Calculated properties

At the r²SCAN level, GaIn2Sb2As (space group Imm2, #44) (remark: doubtful) shows a GH of 27.16 GPa, a Hill-averaged Young's modulus of 68.96 GPa, a Poisson's ratio νH in the Hill approximation of 0.270, an empirical-model Hv of 4.101 GPa, a vL (polycrystal) of 3.933 km s⁻¹ and a transverse acoustic velocity vT in polycrystalline form of 2.209 km s⁻¹.
According to GFN1-xTB (tight binding), In5BN6 (space group Cm, #8) has a GH of 40.49 GPa, a Hill-averaged Young's modulus of 106.8 GPa, a Poisson's ratio νH in the Hill approximation of 0.319, a vL (polycrystal) of 4.973 km s⁻¹, a transverse acoustic velocity vT in polycrystalline form of 2.564 km s⁻¹ and a Debye temperature (elastic) of 346.4 K.
According to MACE-MPA-0 (machine-learned potential), In2GaSb3 (space group Cm) has a GH of 19.94 GPa, a Hill-averaged Young's modulus of 51.89 GPa, a Poisson's ratio νH in the Hill approximation of 0.301, an empirical-model Hv of 3.012 GPa, a vL (polycrystal) of 3.593 km s⁻¹ and a transverse acoustic velocity vT in polycrystalline form of 1.917 km s⁻¹.
At the GGA-PBEsol level, Ca2NiWO6 (space group Fm-3m) shows a GH of 73.96 GPa, a Hill-averaged Young's modulus of 193.6 GPa, an elastic constant C11 of 292.2 GPa, an elastic constant C12 of 107.0 GPa, an elastic constant C44 of 63.61 GPa and a highest spin magnetic moment among all atomic sites of 1.566 Bohr magnetons. Experiment gives Ca2NiWO6 (P21/c) an ordered moment of 1.94 μB (for Ni, 10 K, neutron powder diffraction).
According to PET-MAD-S 1.6 (machine-learned potential), Li2CuN (space group P3m1) has a GH of 38.34 GPa, a Hill-averaged Young's modulus of 97.31 GPa, an elastic constant C11 of 129.2 GPa, an elastic constant C12 of 28.66 GPa, an elastic constant C13 of 28.31 GPa and an elastic constant C33 of 219.8 GPa.
According to PET-OMAD-S (machine-learned potential), Ta2VTiSi4 (space group Pmm2) has a GH of 60.27 GPa, a Hill-averaged Young's modulus of 162.0 GPa, a Poisson's ratio νH in the Hill approximation of 0.344, a vL (polycrystal) of 5.581 km s⁻¹, a transverse acoustic velocity vT in polycrystalline form of 2.723 km s⁻¹ and a Debye temperature (elastic) of 372.3 K.
According to GGA-PBEsol, Mg3ZnSe4 (space group Pm-3m) has a GH of 42.95 GPa, a Hill-averaged Young's modulus of 106.5 GPa, an elastic constant C11 of 133.9 GPa, an elastic constant C12 of 35.46 GPa, an elastic constant C44 of 39.21 GPa and a Poisson's ratio νH in the Hill approximation of 0.240.
According to MACE-MPA-0 (machine-learned potential), VTa2N3 (space group P-62m, #189) has a GH of 45.60 GPa, a Hill-averaged Young's modulus of 131.8 GPa, an elastic constant C11 of 434.4 GPa, an elastic constant C12 of 418.4 GPa, an elastic constant C13 of 315.3 GPa and an elastic constant C33 of 669.5 GPa.
According to r²SCAN, cubic InN has a GH of 55.18 GPa, a Hill-averaged Young's modulus of 146.2 GPa, an elastic constant C11 of 177.7 GPa, an elastic constant C12 of 119.5 GPa, an elastic constant C44 of 84.57 GPa and a Poisson's ratio νH in the Hill approximation of 0.325.
At the MACE-MPA-0 (machine-learned potential) level, ordered HgSe0.5Te0.5 (space group P3m1, #156) shows a GH of 13.11 GPa, a Hill-averaged Young's modulus of 35.18 GPa, an elastic constant C11 of 57.81 GPa, an elastic constant C12 of 33.15 GPa, an elastic constant C13 of 23.54 GPa and an elastic constant C33 of 58.10 GPa.
According to SevenNet-l3i5 (machine-learned potential), TaScPb2S6 (space group C2/m, #12) has a GH of 21.35 GPa, a Hill-averaged Young's modulus of 57.83 GPa, a Poisson's ratio νH in the Hill approximation of 0.354, a vL (polycrystal) of 3.981 km s⁻¹, a transverse acoustic velocity vT in polycrystalline form of 1.892 km s⁻¹ and a Debye temperature (elastic) of 222.2 K.
At the PET-OMAD-S (machine-learned potential) level, Al3Ga2BN6 (space group P3m1, #156) shows a GH of 73.58 GPa, a Hill-averaged Young's modulus of 197.0 GPa, an elastic constant C11 of 286.6 GPa, an elastic constant C12 of 198.9 GPa, an elastic constant C13 of 112.0 GPa and an elastic constant C33 of 416.4 GPa.
At the PET-OMat-S (machine-learned potential) level, Si3CGe2 (space group P3m1) shows a GH of 52.89 GPa, a Hill-averaged Young's modulus of 132.3 GPa, an elastic constant C11 of 146.0 GPa, an elastic constant C12 of 52.61 GPa, an elastic constant C13 of 48.17 GPa and an elastic constant C33 of 217.2 GPa.
At the MACE-MPA-0+D3(BJ) (machine-learned potential) level, CsRbPb2Cl6 (space group P4/mmm) shows a GH of 9.62 GPa, a Hill-averaged Young's modulus of 25.37 GPa, an elastic constant C11 of 51.35 GPa, an elastic constant C12 of 9.84 GPa, an elastic constant C13 of 9.01 GPa and an elastic constant C33 of 51.10 GPa.
According to MACE-MPA-0 (machine-learned potential), ordered Sn0.4Ge0.6S (space group C2/m, #12) has a GH of 25.04 GPa, a Hill-averaged Young's modulus of 65.11 GPa, a Poisson's ratio νH in the Hill approximation of 0.300, a vL (polycrystal) of 4.369 km s⁻¹, a transverse acoustic velocity vT in polycrystalline form of 2.336 km s⁻¹ and a Debye temperature (elastic) of 276.1 K.
At the PET-MAD-S 1.6 (machine-learned potential) level, Ga4AlBN6 (space group P3m1) shows a GH of 76.79 GPa, a Hill-averaged Young's modulus of 205.0 GPa, an elastic constant C11 of 296.0 GPa, an elastic constant C12 of 199.7 GPa, an elastic constant C13 of 99.70 GPa and an elastic constant C33 of 477.8 GPa.